DFT results

* In2GaAlP4 (space group P3m1, trigonal), P3m1 order with 40% unlike pairs: LDA (remark: doubtful: it includes the strain energy of another functional's geometry) configurational energy relative to the ordered P3m1 structure containing 20% unlike pairs -1.206 meV/atom
* LaLuAl2O6 (space group P-3m1), at 5 GPa: HSE06@PBE theoretical band gap E_g 5.50 eV
* IGZO (space group R3m, rhombohedral): HSE06 theoretical minimum direct band gap 2.971 eV; vs lab value: InGaZnO4 (R-3m): band gap 3.27 eV (powder, optical gap)
* VAlO3 (space group R-3, rhombohedral), -3% biaxial strain in the (0001) plane: MACE-MPA-0 (machine-learned potential) volume 9.3 Å^3/atom
* Mn2PtNi5 (space group P4/mmm), -1% uniaxial strain along [100]: PBEsol magnetization M 1.15 Bohr magnetons per atom
* ZrTiN2O (space group Cc, monoclinic), -3% biaxial strain in the (001) plane: PBE theoretical minimum direct band gap 1.964 eV
* Si3Ge2C3 (space group Cmm2), -1.5% biaxial strain in the (001) plane: HSE06 theoretical minimum direct band gap 0.213 eV
* AlIn2GaN4 (space group Cm, monoclinic), +0.75% shear strain between [010] and [100]: PET-MAD-S 1.6+D3(BJ) (machine-learned potential) strain energy per atom 0.192 meV/atom, σ_shear 0.599 GPa
* Ta2WCN2 (space group Pm), +1.2% biaxial strain in the (010) plane: PBE cell parameter a 5.249 Å, lattice parameter b 2.883 Å, cell length c 5.315 Å, ρ 13.89 g/cm³, average nearest-neighbor distance 2.102 Å, min. N–1NN distance 2.058 Å
* Ba2TiOF6 (space group Cc, monoclinic), +1.5% uniaxial strain along [010]: PBEsol (remark: doubtful) hole conductivity effective mass (directional harmonic mean) 1.476 m_0
* Ga2SeS, atomically thin sheet, +1.5% biaxial strain in its plane: PBE strain energy per atom 3.552 meV/atom, mean in-plane stress (σ_xx + σ_yy)/2 (negative in compression) 1.288 N/m
* HfGe2SiO8 (space group Pmmm, orthorhombic), +1.5% uniaxial strain along [001], other dimensions held: HSE06@PBE theoretical minimum direct band gap 3.417 eV
* aluminum tantalate (space group C2/m, monoclinic), -1% biaxial strain in the (001) plane: PBEsol longest Ta–neighbour distance in the first coordination sphere 2.274 Å, (001) out-of-plane strain 0.598 %
* ZrAg5Sn2 (space group Pmm2, orthorhombic): PBEsol volume 18.8 Å^3/atom
* LiAuI4 (space group P21/c, monoclinic), +1.5% biaxial strain in the (001) plane: PBE+D3(BJ) effective mass of electrons 0.53 m_0
* B3Sb2As (space group Imm2, orthorhombic), +0.75% biaxial strain in the (001) plane: PBEsol theoretical minimum direct band gap 1.150 eV
* Li2FeTe2 (space group P-4m2, tetragonal), spins alternating (001) planes: r2SCAN (remark: doubtful: it includes the strain energy of another functional's geometry) energy relative to the ferromagnetically initialized state -3.59 meV per Fe atom
* TiMo2ReS8 (space group P-6m2, hexagonal): LDA (remark: doubtful) electronic density of states near the Fermi level (within about 0.4 eV) 0.311 states/eV per atom
* ZrMoSi4 (space group P2, monoclinic): PBEsol electronic density of states near the Fermi level (within about 0.4 eV) 0.293 states/eV per atom
* Sn (space group P4/nmm), +2% uniaxial strain along [001]: PBEsol theoretical band gap E_g 0.00 eV; vs lab value: unstrained Sn (α, Fd-3m): band gap 0.0 eV (0 K)
* Sn3Si7 (space group I-4m2, tetragonal), -0.75% uniaxial strain along [001]: r2SCAN mean ε_trans 0.217 %
* BiGaO3 (space group Pm-3m, cubic): MACE-MPA-0+D3(BJ) (machine-learned potential) formation energy per atom -1.61 eV/atom
* In5AlAs6 (space group Cm, monoclinic), -1.5% uniaxial strain along [100]: r2SCAN+D4 theoretical minimum direct band gap 0.429 eV
* LiC6 (space group P6/mmm): PBE theoretical band gap E_g 0.00 eV; vs lab value: band gap 0 eV (a metal, no gap)
* InPS4 (space group I-4, tetragonal): LDA theoretical band gap E_g 2.19 eV; vs lab value: band gap 3.44 eV
* Ga3AlO6 (space group Cm, monoclinic), +3% biaxial strain in the (001) plane, other dimensions held: HSE06@PBE theoretical minimum direct band gap 3.963 eV; vs lab value: Al0.5Ga1.5O3 (alloy, monoclinic beta, C2/m): band gap 5.15 eV (film, XPS energy loss onset)
* beta′-NbRu, at 3 GPa: PBEsol (remark: without LO-TO splitting) highest optical phonon frequency at Γ 162 1/cm
* TiGeSiO6 (space group P2, monoclinic), -2% biaxial strain in the (001) plane: r2SCAN (remark: doubtful) effective mass of electrons 3.16 m_0
* AgCuPdIn (space group F-43m, cubic): r2SCAN+rVV10 theoretical band gap E_g 0.00 eV
* Fe2Co3Ni3 (space group P-4m2, tetragonal): r2SCAN (remark: doubtful: it includes the strain energy of another functional's geometry) formation energy per atom -0.05 eV/atom
* GaAlS3 (space group Cc, monoclinic), +1.5% biaxial strain in the (001) plane: PBEsol theoretical band gap E_g 2.18 eV
* ZnPbO2 (space group P4mm, tetragonal): rev-vdW-DF2 Hill-averaged shear modulus G_H 14.84 GPa, aggregate Young's modulus Y (VRH) 39.84 GPa, C11 117.0 GPa, C12 114.4 GPa, C13 20.36 GPa